Simulation summary

HSEsol run on Pb7O4(BO3)Br3 (C2/c) finished: lattice parameter a = 16.186 Å, unit-cell parameter b = 8.841 Å, lattice parameter c = 21.262 Å, interaxial angle β = 98.03 degrees
BEEF-vdW run on tetragonal Na3PS4 (P-421c) (remark: without LO-TO splitting) finished: maximum zone-center phonon frequency (no LO-TO splitting) = 539 cm-1; vs measured: highest zone-centre phonon 570 cm⁻¹ (powder, 100 K, Raman)
HSE06 run on Ba5Nb4O15 (P-3m1) finished: lattice parameter a = 5.792 Å, lattice parameter c = 11.816 Å; vs measured: a = 5.795, c = 11.788 Å (293 K, powder X-ray diffraction)
LDA run on Er (P63/mmc) finished: G_iso = 29.3 GPa, isotropic Young's modulus = 73.0 GPa, isotropic transverse contraction ratio = 0.245, C11 = 82.1 GPa, C12 = 22.6 GPa, C13 = 31.2 GPa; vs measured: shear modulus 30 GPa (298 K), Young's modulus 73.4 GPa (hcp), Poisson's ratio 0.237 (298 K), C11 86.34 GPa (hexagonal, single crystal, 298 K), C12 29.4 GPa (single crystal), C13 22.7 GPa (hcp, single crystal, 298 K)
r2SCAN0 run on BaMn2Sb2 (I4/mmm) (remark: in its own antiferromagnetic order) finished: total magnetic moment per atom = 0.00 μB/atom
PBE0 run on beta-tungsten oxide (W10O29) finished: W spin moment = 0.00 μB
r²SCAN run on orthorhombic SiS2 finished: lattice parameter a = 5.802 Å, unit-cell parameter b = 9.904 Å, lattice parameter c = 5.545 Å; vs measured: a = 5.564 Å (structure determination, on the paper's own axes)
HSE06 run on Rb2Cu2TiS4 (P42/mcm) finished: volume = 23.6 Å³ per atom; vs measured: volume 22.95 Å³/atom (153 K, diffraction)
PBEsol run on CsSbS2 (P21/c) finished: lattice parameter a = 7.484 Å, unit-cell parameter b = 9.716 Å, lattice parameter c = 7.116 Å, interaxial angle β = 102.61 degrees; vs measured: a = 7.715, c = 7.059 Å (structure determination, on the paper's own axes)
HSEsol run on rock-salt YbSe finished: calculated band gap = 0.99 eV; vs measured: band gap 1.45 eV (upper end of a quoted experimental range)
LAK run on BaAl4Se7 (Pc) finished: E_form = -1.24 eV/atom
AM05 run on Cr23C6 (Fm-3m) finished: volume = 9.8 Å³ per atom; vs measured: volume 10.41 Å³/atom (diffraction)
r2SCANh run on Na3WO4Cl (P4/nmm) finished: volume = 16.4 Å³ per atom; vs measured: volume 16.83 Å³/atom (293 K, diffraction)
revPBE+D3 run on cubic perovskite RbCaF3 finished: K0 = 46 GPa; vs measured: bulk modulus 50 GPa (295 K, high-pressure neutron powder diffraction)
vdW-DF3-opt2 run on layered perovskite Sr2RuO4 (I4/mmm) finished: G_iso = 69.8 GPa, isotropic Young's modulus = 180 GPa, isotropic transverse contraction ratio = 0.291, C11 = 260 GPa, C12 = 124 GPa, C13 = 72.3 GPa; vs measured: shear modulus 66.8 GPa (a Voigt average, at room temperature, from the elastic constants, on a single crystal), C11 232 GPa (single crystal, 300 K, resonant ultrasound spectroscopy), C12 106 GPa (single crystal, 300 K, resonant ultrasound spectroscopy), C13 85 GPa (tetragonal layered perovskite, single crystal, 4 K, resonant ultrasound spectroscopy)
SCAN run on Be2C (Fm-3m) finished: lattice parameter a = 4.315 Å; vs measured: a = 4.34 Å (CaF2 type)
r2SCAN+rVV10 run on C15 YFe2 (Fd-3m) finished: total magnetic moment per atom = 1.23 μB/atom; vs measured: saturation moment per atom 1 μB (10 K, saturation magnetisation)
PBE run on tetragonal LiYF4 finished: G_iso = 32.6 GPa, isotropic Young's modulus = 85.8 GPa, isotropic transverse contraction ratio = 0.316, C11 = 117 GPa, C12 = 49.3 GPa, C13 = 56.5 GPa; vs measured: shear modulus 32 GPa, Young's modulus 76 GPa (laser rod material), Poisson's ratio 0.31 (Voigt average of ultrasonic elastic constants), C11 121 GPa (single crystal), C12 60.9 GPa (ultrasonic), C13 52.6 GPa (single crystal)
AM05 run on EuPO4 (P21/c) finished: total magnetic moment per atom = 1.00 μB/atom
r2SCAN, corrected for spin-orbit coupling run on CaSnO3 (Pnma) finished: calculated Eg^dir = 3.37 eV
r²SCAN run on tetragonal KHF2 finished: calculated band gap = 7.99 eV
r2SCAN with independent particles and r2SCAN's gap, at 589 nm run on CaTa2O6 (Pnma), on the r2SCAN structure finished: refractive index n = 2.25, optical anisotropy Δn = 0.124
revPBE run on Cs2AgBiCl6 double perovskite (Fm-3m) finished: lattice parameter a = 11.199 Å; vs measured: a = 10.793 Å (293 K, diffraction)
optB86b-vdW run on hcp Tb (P63/mmc) finished: lattice parameter a = 3.571 Å, lattice parameter c = 5.598 Å; vs measured: a = 3.606, c = 5.708 Å (hcp, 298 K)